Computed values

Calculations on Eu2FeH6 (Fm-3m, cubic) ((001)-plane biaxial strain: -0.5%) with N12 yield a maximum local spin moment of 6.656 Bohr magnetons, an E_strain of 0.366 meV atom⁻¹ and a mean in-plane stress σ_∥ (positive = tensile) of -0.710 GPa.
With DFT-HSE06, we obtain for Ag2CuSnS4 (Fmm2, orthorhombic) an electronic DOS in a window of about ±0.4 eV centered on the Fermi energy of 0.471 states/eV per atom, a Voigt–Reuss–Hill shear modulus of 16.68 GPa, a modulus of elasticity (Hill average) of 45.83 GPa, a highest Gamma-point phonon wavenumber of the calculated cell of 329.2 cm⁻¹, a Hill-averaged Poisson ratio of 0.374 and a polycrystalline longitudinal sound velocity of 4.115 km/s.
With DFT-PBEsol, we obtain for Ti4RhPd (P4/mmm, tetragonal) a min. optical phonon freq. at Γ (imag. as negative) of 104.5 cm⁻¹.
Calculations on stannite-type Cu2ZnSiS4 with PET-OMAD-S (machine-learned potential) yield a ΔE_f of -0.6 eV atom⁻¹.
With DFT-r2SCAN, we obtain for ZrPd2O6 (P-31m, trigonal) (+1% uniaxial deformation along [1-100]) a static k value of 23.
Calculations on ordered Ga0.5Al0.5BN2 (Amm2, orthorhombic) with MACE-MPA-0+D3(BJ) (machine-learned potential) yield a Voigt–Reuss–Hill shear modulus of 136.3 GPa, a modulus of elasticity (Hill average) of 342.0 GPa, a Hill-averaged Poisson ratio of 0.254, a hardness (Vickers, empirical estimate) of 20.59 GPa, a polycrystalline longitudinal sound velocity of 9.658 km/s and a transverse wave speed c_T in a polycrystalline solid of 5.544 km/s.
Calculations on Pd2AuSn2 (P-3m1, trigonal) with PET-OMat-S (machine-learned potential) (remark: without LO-TO splitting) yield a highest phonon wavenumber at q = 0 (without LO–TO splitting) of 161 cm⁻¹.
With DFT-r2SCAN, we obtain for LaAuO3 (R-3c, rhombohedral) a calculated band gap of 0.0 eV.
With DFT-PBEsol, we obtain for BaMg2P2O8 (P-3, trigonal) a bulk modulus B_0 of 74 GPa.
Calculations on TaAg2In (P4mm, tetragonal) (cell parameters taken from ZrAg2In) with DFT-HSE06 yield an electronic DOS in a window of about ±0.2 eV centered on the Fermi energy of 0.400 states/eV per atom and a mean Fermi velocity ⟨v_F⟩ of 5.995 10⁵ m/s.
With PET-OMAD-S (machine-learned potential), we obtain for ZnInSn (P4/nmm) a ΔE_f of 0.1 eV atom⁻¹.
Calculations on ordered In1.5Ga0.5NAs (Cm, monoclinic) with DFT-r2SCAN yield a shortest N–neighbor distance in the first coordination shell of 1.988 Å and a distance from N to its farthest first-shell neighbor of 2.263 Å.
Calculations on Ga4B2PSb5 (P3m1) with DFT-PBEsol yield a ΔE_f of 0.1 eV atom⁻¹.
Calculations on MgGeN2 (P3m1, trigonal) (-3% [0001] uniaxial strain, lateral dimensions fixed) with DFT-PBEsol yield an E_strain of 9.940 meV atom⁻¹ and a longitudinal stress in uniaxial tension (+) or compression (−) of -8.660 GPa.
With r2SCAN+rVV10, we obtain for Ti2NbV2Fe (C2/m, monoclinic) ((100)-plane biaxial strain: -1.5%) an average volume per atom of 15 Å³/atom.
Calculations on ScAuS2 (R-3m) with DFT-PBEsol yield a calculated direct gap E_g,dir of 1.746 eV.
With PET-MAD-S 1.6 (machine-learned potential), we obtain for LaAu4Pd (F-43m, cubic) a polycrystalline longitudinal sound velocity of 3.241 km/s, a transverse wave speed c_T in a polycrystalline solid of 1.328 km/s and a Debye characteristic temperature from elastic data of 164.8 K.
Calculations on MgMn2O3 (Immm, orthorhombic) (cell parameters taken from MgCu2O3) with PBEsol+SOC yield a net magnetization of 1.5 Bohr magnetons per atom.
Calculations on Ce2BiO2 (I4/mmm) with DFT-HSE06 (remark: doubtful: it relaxed to a cell whose proportions differ from the given one's by over 8%) yield an average volume per atom of 23 Å³/atom. In experiments on Ce2BiO2 (I4/mmm), the volume is 22.35 Å³/atom (diffraction).
Calculations on Al3PAs2 (P3m1, trigonal) with DFT-r2SCAN yield a ΔE_f of -0.7 eV atom⁻¹.
With evGW@r2SCAN, we obtain for ordered Sn0.5Si0.5O2 (Cmmm, orthorhombic) a calculated direct gap E_g,dir of 5.391 eV.
Calculations on SnWMoS6 (Cm, monoclinic) with MACE-MPA-0+D3(BJ) (machine-learned potential) yield a min. optical phonon freq. at Γ (imag. as negative) of 44.33 cm⁻¹.
With r2SCAN+D3(BJ), we obtain for Cu2MgCl4 (P-42m, tetragonal) a static k value of 6.
Calculations on WRuCu2 (Amm2) with TM (remark: doubtful: it includes the strain energy of another functional's geometry) yield a ΔE_f of 0.2 eV atom⁻¹.
Calculations on NbRh2Al3 (P4/mmm, tetragonal) with PET-MAD-S 1.6 (machine-learned potential) yield a bulk modulus B_0 of 167 GPa.
Calculations on zinc-blende BeSe (F-43m) (-1.2% biaxial strain in the (111) plane) with evGW0@r2SCAN yield a calculated band gap of 4.0 eV. Experimentally, unstrained BeSe (F-43m) has a band gap of 4.0 eV.
Calculations on ordered Sc0.25Ga0.25Al0.5N (Cm, monoclinic) with DFT-PBEsol (remark: without LO-TO splitting) yield a highest phonon wavenumber at q = 0 (without LO–TO splitting) of 706 cm⁻¹.
With DFT-HSE06, we obtain for Sr2PBr (I4_1/amd, tetragonal) a highest Gamma-point phonon wavenumber of the calculated cell of 258.9 cm⁻¹.
With DFT-HSE06, we obtain for beta-Nb2C (P-31m, trigonal) an electronic DOS in a window of about ±0.4 eV centered on the Fermi energy of 0.340 states/eV per atom.
With DFT-r2SCAN, we obtain for PtNiCuAl3 (Amm2) a ρ of 8.261 g/cm3, a mean nearest-neighbor separation of 2.505 Å, a lattice parameter along the a axis of 3.891 Å, a unit-cell edge length b of 3.923 Å, a c-axis length of 10.49 Å and an average of the 13 shortest interatomic distances from the Pt site of 2.716 Å.
Calculations on BaAu2In2 (I4/mmm, tetragonal) with DFT-HSE06 yield an average volume per atom of 27 Å³/atom. Experiment gives BaAu2In2 (Pnma) a volume of 25.51 Å³/atom (293 K, diffraction).
Calculations on rutile IrO2 ((110)-plane biaxial strain: -3.6%) with DFT-r2SCAN yield an electronic DOS in a window of about ±0.2 eV centered on the Fermi energy of 0.441 states/eV per atom, a Drude plasma energy ħω_p averaged over directions of 3.906 eV, an orientationally averaged ρλ figure of merit of 12.19 10⁻¹⁶ Ω m², an E_strain of 70.00 meV atom⁻¹ and a mean in-plane stress σ_∥ (positive = tensile) of -31.41 GPa.